Zn2AsI(011) surface in Pna21, no. 33, against: water / HSE06, as a correction to r²SCAN+rVV10 / ionisation energy calculated with HSE06 5.71 eV / EA (HSE06) 3.39 eV
marcasite CoS2 / r²SCAN+rVV10 (remark: the magnetic order is undecided) / largest atom-resolved magnetic moment 1.09 Bohr magnetons / μ0M 0.00 T / magnitude of the spin polarization at the Fermi level 0.00 %; vs experiment: CoS2 (Pa-3): ordered moment = 0.85 μB (for Co, neutron diffraction); CoS2 (pyrite, Pa-3): saturation moment per atom = 0.3033 μB (single crystal, magnetometry)
La7Ti8Sb8O48B in P3, no. 143 / HSE06 hybrid DFT / E_f -2.6 eV atom⁻¹
RbBa3Ir6O19 in P21 / r2SCAN meta-GGA / volume 15 Å^3/atom
WHfGa2Sr4O12 in P4/m, no. 83 / HSE06 hybrid DFT / calculated band gap 4.0 eV
Si3P2S3 in Fm-3m, no. 225 / r2SCAN meta-GGA / net magnetization 0.0 μ_B/atom
K2CaSnSe4 in I-42m / r²SCAN+rVV10 / bulk modulus B 25 GPa
Ga3Fe4Ag5Se12 in C2, no. 5 / r2SCAN meta-GGA / largest atom-resolved magnetic moment 3.50 Bohr magnetons / μ0M 0.00 T / E(lowest non-FM order) − E(FM) -178 meV per magnetic atom
Ni4BaO8 in R-3m, no. 166 / HSE06 hybrid DFT / calculated band gap 1.6 eV
TaTi2CN2 in Pmmn, no. 59 / r2SCAN meta-GGA / bulk modulus B 304 GPa
Pt2Ti4B9 in P3m1, no. 156 / r2SCAN meta-GGA / E_f -0.9 eV atom⁻¹
K4IrO5 in I4 / r2SCAN meta-GGA / largest atom-resolved magnetic moment 1.02 Bohr magnetons / μ0M 0.00 T / E(lowest non-FM order) − E(FM) -9 meV per magnetic atom
PtMgBa in P4/nmm, no. 129 / r2SCAN meta-GGA / net magnetization 0.0 μ_B/atom
NiYGe in Imm2, no. 44 / r2SCAN meta-GGA / G 47 GPa / modulus of elasticity 121 GPa
Ba2CO4 in Pnma, no. 62 / r2SCAN meta-GGA / bulk modulus B 92 GPa
IrPtSrKO6 in P21/m, no. 11 / r2SCAN meta-GGA / largest atom-resolved magnetic moment 0.68 Bohr magnetons / μ0M 0.00 T / E(lowest non-FM order) − E(FM) -18 meV per magnetic atom
ordered KTa0.5Nb0.5O3 in Cm, no. 8 / HSE06 hybrid DFT / E_f -2.7 eV atom⁻¹
GaAl3Te4 in P3m1 / HSE06 hybrid DFT / calculated Eg (direct) 2.13 eV / calculated band gap in the presence of spin-orbit coupling 1.35 eV
Li3Zn4NbS8 in P-4 / HSE06 hybrid DFT / calculated Eg (direct) 2.21 eV
ZrMg4N4 in P2/c, no. 13 / r2SCAN meta-GGA / bulk modulus B 123 GPa
Zr2CO(0001) surface in R-3m, no. 166 / r2SCAN meta-GGA / specific surface energy 1.4 J/m^2
AlNiTlBr6 in P-1, no. 2 / r2SCAN meta-GGA / calculated band gap 1.4 eV
Sc2Si2O7 in P-1, no. 2 / r2SCAN meta-GGA / E_f -3.4 eV atom⁻¹
AlCsF4 in I41/a, no. 88 / r2SCAN meta-GGA / E_f -3.6 eV atom⁻¹